First-principles data

We ran DFT-PBEsol on AgLa [No. 221] and found that its atomic volume is 26.4 A^3/atom. When it is measured, the volume is 26.58 Å³/atom (diffraction).